{"compound": "SrAg2", "space_group": "Imma", "expt.": "volume = 25.57 Å³/atom (diffraction)", "method": "r²SCAN+rVV10", "volume [Å^3/atom]": 24.9}
{"compound": "MgTlBr3", "space_group": "Cmcm", "method": "r²SCAN", "volume [Å^3/atom]": 28.8}
{"compound": "GaKTe2", "space_group": "Fdd2", "method": "r²SCAN+rVV10", "volume [Å^3/atom]": 35.5}
{"compound": "CdRh2La2", "space_group": "P4/mbm", "method": "LDA", "volume [Å^3/atom]": 21.7}
{"compound": "Pr3AsBr3", "space_group": "I4_132", "method": "r²SCAN+rVV10", "volume [Å^3/atom]": 30.5}
{"compound": "Os2B3", "space_group": "P6_3/mmc", "method": "r²SCAN", "volume [Å^3/atom]": 9.6}
{"compound": "Cu3BSe4", "space_group": "I-42m", "method": "r²SCANh", "volume [Å^3/atom]": 18.5}
{"compound": "MnYSi", "space_group": "P4/nmm", "method": "PBEsol", "volume [Å^3/atom]": 17.7}